Simulation summary

TiNbO4 (Cmmm), (100) surface, 6.6 Å film by PBEsol => near-Fermi-level density of states (DOS, window half-width ≈ 0.2 eV) 0.460 states/eV per atom
In7Sb7S7P2Te12 (R3), dopants far apart by CHGNet 0.3.0+D3(BJ) (machine-learned potential) => energy change ΔE on forming the pair from isolated defects 0.257 eV
Ge2SSe (P21/m), sheet, 1 layer by vdW-DF-cx => E_vac − E_VBM 4.69 eV [measured: Ge2SSe (alloy, Pnma): ionisation energy = 5.6 eV (XPS)]
TlBiSe2 (R-3m), neutral Bi antisite on the Tl site, 28-atom supercell, referenced to the pure elements by PET-OMat-S (machine-learned potential) => formation energy 1.11 eV
fluorite-type CoSi2 (Fm-3m) by MACE-MPA-0 (machine-learned potential) => formation energy -0.49 eV atom⁻¹ [measured: formation enthalpy = -24.6 kcal/mol (298 K)]
Ag4LiZn3 (Im-3m) by r²SCAN => mass density 8.565 g/cm^3, average nearest-neighbor distance ⟨d_NN⟩ 2.713 Å, length of lattice vector a 6.266 Å, mean Zn–neighbor distance (8 nearest neighbors) 2.713 Å, mean Li–neighbor distance (8 nearest neighbors) 2.713 Å
Sc3Al2N5 (C2/m), (100) surface, 10.4 Å film by PBE => E_vac − E_VBM 4.48 eV
NbMoN2 (P-6m2), W-on-Nb substitution, 1 out of 8 by r²SCAN => near-Fermi-level density of states (DOS, window half-width ≈ 0.4 eV) 0.422 states/eV per atom
Ge3Si5 (Cm) by PBE => mean Si–neighbor distance (4 nearest neighbors) 2.397 Å
HgMnO3 (Pm-3m), neutral Mn vacancy, simulation box of 40 atoms by PBE+U (remark: doubtful) => near-Fermi-level density of states (DOS, window half-width ≈ 0.4 eV) 0.604 states/eV per atom, spin polarization near E_F 76.57 %
WMoS3Se (P3m1), Sb-on-Mo substitution, 1 out of 4 by HSEsol (remark: doubtful) => total spin magnetic moment of the cell 1 Bohr magnetons
(010) SiO2 surface (Pna2_1), 14.2 Å thick layer by HSEsol => EA 4.00 eV [measured: SiO2 (phase not stated): electron affinity = 0.9 eV]
(10-10) anti-CdI2-type Ag2F surface, 5.1 Å thick layer by PBEsol => specific surface energy 0.59 J/m^2
SrPb2MgNb2O9 (P-3m1) by MACE-MPA-0 (machine-learned potential) (remark: doubtful: the cell and its end members may not have kept one structure) => enthalpy of mixing ΔH_mix from the P-3m1 end members Sr3MgNb2O9 and Pb3MgNb2O9 -8.111 meV per atom
delta-GaSe (P6_3mc), 2D form, 1L by PBE+D4 (remark: doubtful: it includes the strain energy of another functional's geometry) => formation energy -0.49 eV atom⁻¹
Hg5SSe2Te2 (R3m) by PET-MAD-S 1.6 (machine-learned potential) => bulk modulus 43 GPa
1T-TiSe2, 2D form, 3L by LDA => cleavage energy 0.32 J/m^2
SnC2Si9 (P3) by MACE-MPA-0 (machine-learned potential) => θ_D from elastic constants 426.5 K
W2S3Se (P2/m), 2D form, 2L by rev-vdW-DF2 => EA 3.87 eV
(010) TaW2Ge2Si4 surface (Cm), 4.6 Å thick layer by PBEsol => average nearest-neighbor distance ⟨d_NN⟩ 2.530 Å, geometric slab thickness excluding atomic radii 3.240 Å, minimum nearest-neighbour distance 2.466 Å
PtAu (P4/mmm), neutral Pt vacancy, simulation box of 32 atoms by r²SCAN (remark: doubtful) => near-Fermi-level density of states (DOS, window half-width ≈ 0.4 eV) 0.715 states/eV per atom
(010) Rh2Sn surface (Pnma), 4.2 Å thick layer by revPBE => theoretical VBM–CBM gap 0.00 eV
(100) Cs5Sr2Sb3 surface (I4/mmm), 11.7 Å thick layer by PBEsol => specific surface energy 0.27 J/m^2
Na2AgBi3S6 (P-1), neutral Bi antisite on the Na site, 24-atom supercell, referenced to the pure elements by PET-OMat-S (machine-learned potential) => formation energy 2.84 eV